Calculated properties

[DFT-r2SCAN] B1 Ga1 P2 in P3m1, +3% biaxial strain parallel to (0001), zero out-of-plane strain: strain energy = 22.85 meV/atom, mean in-plane stress σ∥ (positive = tensile) = 7.239 GPa
[MGGAC] ordered Hf0.75Ti0.25Se2 in C2/m: calculated smallest direct gap = 0.300 eV
[DFT-r2SCAN] As1 Mg2 Ni4 P3 in Amm2: mean density of states in a window of roughly ±0.2 eV centred on EF = 0.423 states/eV per atom
[PET-OMat-S (machine-learned potential)] Ac1 As2 N2 P1 Zn2 in Fmm2 (remark: doubtful: the cell and its end members may not have kept one structure): ΔH_mix relative to AcZn2PN4 (I-42m) and AcZn2PAs4 (I-42m) = 163.3 meV/atom
[DFT-HSE06] antiperovskite Sc3InN: cell volume per atom = 17.6 A^3/atom; vs observed: volume = 17.60 Å³/atom (diffraction)
[SOGGA11] TaMoNiAl in F-43m: mean density of states in a window of roughly ±0.2 eV centred on EF = 0.438 states/eV per atom, average Fermi velocity = 2.238 10⁵ m/s
[PET-MAD-S 1.6 (machine-learned potential)] Al4Se3STe2 in C2 (remark: doubtful: this method may have relaxed the cell to another structure than the given one; without LO-TO splitting): top zone-centre optical mode = 385 cm⁻¹
[DFT (LDA)] Ga1 In3 S2 Se2 in Cm: enthalpy of formation = -0.55 eV per atom
[PET-MAD-S 1.6 (machine-learned potential)] Ag2 Hg1 S4 Sn1 in I-42m: lowest ω_opt(Γ) (< 0 if imaginary) = 22.37 cm⁻¹
[DFT-PBEsol] In3 O7 P1 in R3m: stiffness matrix element C33 = 216.3 GPa, stiffness matrix element C44 = 40.99 GPa, Poisson's ratio (Hill) = 0.401, longitudinal wave velocity of the polycrystalline aggregate = 5.231 km s⁻¹, polycrystalline shear wave velocity = 2.125 km s⁻¹, Debye temperature from elastic constants = 297.9 K
[DFT-HSE06] wolframite-type gallium niobate (remark: doubtful: it includes the strain energy of another functional's geometry): total-energy difference E − E_C2/m = 23.58 meV/atom
[DFT-r2SCAN] ZnAg in R-3m: cell volume per atom = 15.7 A^3/atom; vs observed: ZnAg (Pm-3m): volume = 15.72 Å³/atom (diffraction)
[DFT-HSE06] Ca2 Ge1 Hg1 in Fm-3m: cell volume per atom = 25.8 A^3/atom
[DFT (LDA)] Sn2Sc2Se5 in P-3m1 (remark: doubtful: the gap is so narrow that the bands may be crossed or inverted): calculated smallest direct gap = 0.459 eV
[DD-RSH-CAM] stannite-type Cu2ZnSiTe4, pressure: 1.5 GPa: calculated band gap = 1.25 eV; vs observed: Cu2ZnSiTe4 (tetragonal, I-42m) at ambient pressure: band gap = 1.47 eV
[DFT-HSE06] rhombohedral Bi in R-3m: lowest ω_opt(Γ) (< 0 if imaginary) = 92.43 cm⁻¹